Ag1 Lu2 Pd1 (space group P4/mmm)
functional: PET-OMat-S (machine-learned potential)
softest optical mode frequency at q = 0 (negative if unstable): 66.25 cm-1

Al2PAs (space group P-4m2), -1.2% uniaxial strain along [001]
functional: PBEsol on HSE06 bands+SOC
direction-averaged μ<sub>e</sub> at 300 K: 691.7 cm²/(V s)
μ<sub>e</sub> along the stress axis at 300 K: 923.6 cm²/(V s)
directionally averaged hole mobility at 300 K: 158.7 cm²/(V s)
average hole mobility perpendicular to the stress at 300 K: 156.9 cm²/(V s)

ordered Sn<sub>0.5</sub>Ge<sub>0.25</sub>Si<sub>0.25</sub> (space group P-6m2)
functional: TM
formation energy: 0.08 eV per atom

Au1 Pd3 W2 (space group Pmm2), +1.6% strain applied along the [001] axis
functional: DFT (PBEsol)
density of states within about 0.2 eV of the Fermi energy: 0.523 states/eV per atom
elastic strain energy: 3.911 meV per atom
uniaxial tensile stress (negative in compression): 5.069 GPa

RaMgPH (space group P3m1), -1% biaxial strain in the (0001) plane
functional: rVV10+SOC
remark: without LO-TO splitting
highest optical phonon frequency at Γ: 1020 cm-1

Al3NPSb (space group P3m1)
functional: PET-MAD-S 1.6 (machine-learned potential)
elastic stiffness coefficient c<sub>44</sub>: 33.71 GPa
Poisson's ratio ν<sub>H</sub> in the Hill approximation: 0.366
polycrystalline longitudinal elastic wave velocity v<sub>l</sub>: 5.511 km/s
isotropic aggregate V<sub>S</sub>: 2.533 km/s
θ<sub>D</sub>^el: 317.1 K

TiAu2Cu (space group P4mm)
functional: PBEsol+DMFT
calculated E<sub>g</sub>: 0.00 eV

Al2 Ga1 Lu1 S6 (space group R3m)
functional: MACE-MPA-0+D3(BJ) (machine-learned potential)
softest optical mode frequency at q = 0 (negative if unstable): 37.90 cm-1

Y2Cu2Zn (space group Immm)
functional: HSE06 hybrid DFT
remark: doubtful: it includes the strain energy of another functional's geometry
formation energy: -0.29 eV per atom

Be2 Se3 Te1 Zn2 (space group Pm), +1% isotropic strain within the (100) plane
functional: r2SCAN meta-GGA
softest optical mode frequency at q = 0 (negative if unstable): 56.19 cm-1
mean electronic dielectric constant ε<sub>∞</sub>: 6.328
direction-averaged n(0): 2.515

As2 In4 N1 Sb1 (space group P3m1)
functional: DFT (PBEsol)
formation energy: 0.09 eV per atom

Ca1 Fe1 O1 S1 (space group P2<sub>1</sub>), -2.4% isotropic strain within the (100) plane
functional: HSE06 hybrid DFT
V/N: 17.3 Å3/atom
experiment: unstrained Ca1 Fe1 O1 S1 (P63mc): volume 17.29 Å³/atom (293 K, diffraction)

Ni1 O1 Te1 (space group P4/nmm)
functional: DFT (PBEsol)
calculated E<sub>g</sub>: 0.00 eV

Na3 O4 U1 (space group I4/mmm)
functional: r2SCAN meta-GGA
V/N: 13.2 Å3/atom

Hg3HfTi2N6 (space group C2/m)
functional: WC
remark: doubtful: it includes the strain energy of another functional's geometry
formation energy: -0.56 eV per atom

Ba2 Pb1 S4 Sr1 (space group P2/m), keeping the Ba<sub>2</sub>SrPbSe<sub>4</sub> lattice
functional: r2SCAN meta-GGA
remark: without LO-TO splitting
highest optical phonon frequency at Γ: 211 cm-1

ordered IrSi<sub>0.5</sub>Ge<sub>1.5</sub> (space group Pm)
functional: r2SCAN meta-GGA
V/N: 16.7 Å3/atom

As2 Ba1 O11 Ta2 (space group R-3m)
functional: HSE06 hybrid DFT
formation energy: -2.33 eV per atom

Be2Hg5Te7 (space group R3m)
functional: r2SCAN meta-GGA
remark: without LO-TO splitting
highest optical phonon frequency at Γ: 480 cm-1

Al1 In1 N4 Sc2 (space group Pm), +2% strain applied along the [010] axis
functional: DFT (PBEsol)
static dielectric constant ε<sub>0</sub>: 13.8

Sc2TaNbO8 (space group P2)
functional: DFT (PBEsol)
V/N: 11.5 Å3/atom

AgAlS2 (space group R-3m)
functional: DSH
calculated E<sub>g</sub>: 2.96 eV
experiment: AgAlS2 (I-42d): band gap 3.13 eV (single crystal, room-temperature gap)

Ge1 In4 S2 Sn1 (space group I-4)
functional: OFR2
formation energy: -0.28 eV per atom

Ag2 As1 Ba2 Sb1 (space group P-6m2)
functional: r²SCAN+SOC
formation energy: -0.93 eV per atom

C1 Co2 Ru1 Sc1 (space group P4/mmm), +2% biaxial strain parallel to (001), zero out-of-plane strain
functional: r2SCAN meta-GGA
mean nearest-neighbour distance: 2.130 Å
shortest Ru–X distance (X in the first shell): 2.011 Å
longest Ru bond length in the first coordination shell: 2.011 Å

Co1 Mn1 P4 (space group P2/m)
functional: HSE06 hybrid DFT
net magnetic moment μ: 0.18 Bohr magnetons per atom

Al2 Mo1 Pt1 (space group P4/mmm)
functional: HSE06 hybrid DFT
remark: doubtful: differences from other cells or methods may come from unequal k-meshes, smearings or other settings
elastic stiffness coefficient c<sub>44</sub>: 80.65 GPa

Ga2 Te5 (space group I4/m), +2.4% strain applied along the [001] axis
functional: DFT (PBEsol)
remark: without LO-TO splitting
highest optical phonon frequency at Γ: 223 cm-1

In1 N2 Ti4 Zn1 (space group P-6m2)
functional: DFT-LDA
formation energy: -1.32 eV per atom

Ca2 Cd1 Cu1 Ga6 (space group C222)
functional: DFT (PBEsol)
density of states within about 0.4 eV of the Fermi energy: 0.280 states/eV per atom
max. Γ phonon freq. (computed cell): 252.0 cm-1
enthalpy of mixing ΔH<sub>mix</sub> from the I-4m2 end members CaCdGa<sub>3</sub> and CaCuGa<sub>3</sub>: -8.147 meV per atom

Ba1 Cd3 Se4 (space group P6<sub>3</sub>/mmc)
functional: HSE06 hybrid DFT
calculated smallest valence-to-conduction band gap at the same k-point: 1.393 eV

Si2 Ta1 Ti3 (space group Cmmm)
functional: DFT (PBEsol)
intrinsic resistivity at 300 K: 49.5 μΩ·cm